Simulation summary

Crystal & Symmetry & Case & Method & Remark & Result & experimental value \\
\hline
Nb3Rh & Pm-3n & - & DFT-PBEsol & - & electron-phonon coupling constant λ 0.758; electron mean free path (EMFP) at 300 K 3.732 nm & - \\
K2PdC2 & P-3m1 & +1.5% uniaxial strain along [0001] & HSE06@PBE & - & theoretical minimum direct band gap 2.454 eV & unstrained K2PdC2 (P-3m1): smallest direct gap 2.55 eV (powder, diffuse reflectance) \\
Al$_{2}$InN$_{4}$Sc & R$\bar{3}$m & - & DFT-PBE & doubtful: it includes the strain energy of another functional's geometry & E$_{form}$ -0.90 eV/atom & - \\
AlTi & P63/mmc & - & DFT-PBEsol & - & direction-averaged resistivity scaling figure of merit (ρ$_{0λ}$) 8.007 10⁻¹⁶ Ω m²; basal-plane ρλ 6.968 10⁻¹⁶ Ω m²; out-of-plane (c-axis) ρλ product 11.41 10⁻¹⁶ Ω m²; VRH Poisson's ratio 0.323; polycrystalline longitudinal sound velocity 6.685 km s⁻¹; polycrystalline shear wave velocity 3.420 km s⁻¹ & AlTi (γ, P4/mmm): Poisson's ratio 0.238 \\
zinc blende CdTe & F$\bar{4}$3m & - & PBEsol on HSE06 bands with spin–orbit coupling & - & spherically averaged electron mobility μ$_{n}$ (300 K) 1291 cm²/Vs; direction-averaged hole drift mobility at 300 K 102.8 cm²/Vs & electron mobility 1100 cm²/(V s) (maximum value), hole mobility 100 cm²/(V s) (zinc blende, approximate) \\
chalcopyrite AsGa$_{2}$P & - & - & DFT (LDA) & - & E$_{form}$ -0.36 eV/atom & - \\
antifluorite Na$_{2}$Se & - & external pressure of 2 GPa & DFT-PBE & doubtful & harmonic mean of the directional hole effective masses 0.763 m0 & - \\
In2BAs2Sb & I-4m2 & - & r2SCAN+rVV10 & - & density of states within about 0.2 eV of the Fermi energy 0.178 states/eV per atom & - \\